Calculated properties

| Crystal | Symmetry | Case | Functional | Result | experimental value |
|---|---|---|---|---|---|
| CaSbO₃ | R3̄ | - | PBE0 | computed minimum direct band gap 3.838 eV; median optical transition energy E_med 8.480 eV | - |
| CdTiN₂ | P3m1 | - | DD-r2SCANH | computed minimum direct band gap 1.496 eV | - |
| MgAg₂C₂O₆ | P3̄ | - | HSE06 | computed minimum direct band gap 4.390 eV | - |
| Cs₂CuAuC₄ | P4/mmm | - | DSH | computed minimum direct band gap 4.152 eV | - |
| AlB₄N₅ | I4̄ | [001] axis strained uniaxially by -3% | LDA | computed minimum direct band gap 5.008 eV | - |
| ordered Pb₂ZnS₁.₅Se₁.₅ | C2/m | - | HSE06 | computed minimum direct band gap 0.869 eV | - |
| CdPb4S5 | I4/mmm | +1% uniaxial strain along [100] | HSE06 | computed minimum direct band gap 1.334 eV; strain energy E_s 0.447 meV/atom; uniaxial stress σ (positive in tension) 0.619 GPa | - |
| In₃Ga₄BN₈ | P3m1 | - | HSE06 | computed minimum direct band gap 1.398 eV | - |
| Pd2TeSeO6 | Cm | -1% uniaxial strain along [010] | PBE0 | computed minimum direct band gap 3.408 eV | - |
| Pb5Mg2Se2Te5 | R3m | - | PBEsol | computed minimum direct band gap 0.479 eV | - |
| SnSO3 | P21/m | - | r²SCAN | computed minimum direct band gap 3.296 eV | - |
| silver aluminum sulfide | P3m1 | - | r²SCAN | computed minimum direct band gap 2.397 eV | AgAlS2 (I-42d): band gap 3.13 eV (single crystal, room-temperature gap) |